Calculations on a neutral Cu-site vacancy (site 4 of 5) in NiCu₇ [P2/m, #10] (supercell size: 32 atoms) with r2SCAN+rVV10 yield a density of electronic states g(E) within roughly 0.4 eV on either side of the Fermi level of 0.444 states/eV per atom.
With HSE, we obtain for a (0001) surface slab of Rh₂Pd₃ (~11 Å thick ({111} of the parent cubic lattice), outermost Rh replaced by Cu) a density of electronic states g(E) within roughly 0.2 eV on either side of the Fermi level of 0.812 states/eV per atom.
Calculations on FePd₂Au (110) [P4/mmm, #123] (7.8 Å thick layer) with HSE12s yield an electron work function of 4.8 eV.
With SOGGA, we obtain for Ta₂Se₃ [P2₁/m, #11] (remark: doubtful: it includes the strain energy of another functional's geometry) a ΔH_f of -0.8 eV atom⁻¹.
Calculations on PtPdNi₂ (112̄0) [R3m, #160] (6.7 Å thick layer) with SevenNet-0 (machine-learned potential) yield a surface formation energy of 1.9 J m-2.
Calculations on GdPdTl [P6̄2m, #189] with HISS yield a net magnetic moment μ of 2.5 μB per atom.
Calculations on MgMnAu₂ (110) [Fm3̄m, #225] (9.0 Å thick layer) with r²SCAN yield an average nearest-neighbour interatomic distance of 2.762 Å, an extent of the slab's atomic coordinates along the surface normal of 6.971 Å and a shortest interatomic distance d_min of 2.737 Å.
With HSE, we obtain for Na2ScCrO4 [P2/m] a calculated max. energy gap near E_F of 4.297 eV, a calculated E_LUMO − E_HOMO of 4.297 eV and a highest spin magnetic moment among all atomic sites of 2.880 Bohr magnetons.
With r²SCAN, we obtain for La₂Ta₂O₅Se₂ (101) [I4/mmm, #139] (12.0 Å thick layer) an electron work function of 2.2 eV.
With HSE06+D3(BJ), we obtain for P substituting for Se (site 5 of 5) in Ta2Pt2Se5Te3 [P3m1] (1 in 20) a density of electronic states g(E) within roughly 0.4 eV on either side of the Fermi level of 0.316 states/eV per atom.
Calculations on an ultrathin sheet of PbMn₂I₆ [C2/m, #12] (1-layer) with MS0 yield an electron affinity (EA) of 3.5 eV.
With r²SCAN, we obtain for a neutral Ca-site vacancy (4-fold site) in Sr₂Ca₃Zn₂ [P1̄, #2] (supercell size: 35 atoms) an average outward breathing displacement of the defect's nearest neighbours of 0.059 Å and a largest atomic shift in the host crystal of 0.317 Å.
With HSE, we obtain for neutral antisite Al on the Ga sublattice (site 4 of 4) in Ga₄Al₃N₇ [Cm, #8] (supercell size: 28 atoms) a calculated max. energy gap near E_F of 4.128 eV and a calculated E_LUMO − E_HOMO of 4.128 eV.
Calculations on tricopper antimonide [Pm3̄m, #221] with GGA-PBEsol yield a V/N of 14 Å^3/atom.
With HSE, we obtain for Al substituting for Ge in Ni5Ge3 [P63/mcm] (1 in 12) a density of electronic states g(E) within roughly 0.4 eV on either side of the Fermi level of 0.260 states/eV per atom.
With HSE, we obtain for HfZrCS [P3̄m1, #164] a density of electronic states g(E) within roughly 0.4 eV on either side of the Fermi level of 0.177 states/eV per atom.
Calculations on Ag₂Zn₂Sn (100) [P4/mbm, #127] (11.7 Å thick layer) with HSE yield a calculated band gap of 0.0 eV.
Calculations on a Li dopant on a Ga site in 2H beta-gallium selenide (on 1 of 16 sublattice sites) with DSH yield a calculated max. energy gap near E_F of 0.904 eV. Experiment gives undoped GaSe (P63/mmc) a band gap of 1.98 eV (295 K, optical absorption).
With r2SCAN+D3(BJ)-ATM+SOC, we obtain for a Ta dopant on a Nb site (site 5 of 5) in Nb₂AsP [C2, #5] (on 1 of 16 sublattice sites) (remark: doubtful: it includes the strain energy of another functional's geometry) a substitution energy of 0.2 eV.
With MS1, we obtain for barium disilicide (010) [C2/m, #12] (8.3 Å thick layer) an electron affinity (EA) of 3.4 eV. Measurements on BaSi2 (Pnma) find an electron affinity of 3.2 eV (film).
With r²SCAN, we obtain for Pd substituting for Ag (site 2 of 2) in Ag2CuPTe4 [I-4] (1 in 8) an a of 6.305 Å, a c-axis lattice parameter of 11.43 Å, a mean dopant-site bond length (CN = 4) of 2.671 Å and an atomic volume change ΔΩ/Ω_0 of -1.141 %.
With LDA, we obtain for Ag₈Sb (100) [I4/mmm, #139] (17.4 Å thick layer) (remark: doubtful: it includes the strain energy of another functional's geometry) a surface formation energy of 1.3 J m-2.
With r²SCAN, we obtain for Mg₂CdZnO₄ (010) [Cm, #8] (6.7 Å thick layer) an electron affinity (EA) of 3.6 eV.
With LDA, we obtain for W₂Te₃S [Cm, #8] a hole eff. mass (directional harmonic avg.) of 1.542 m₀.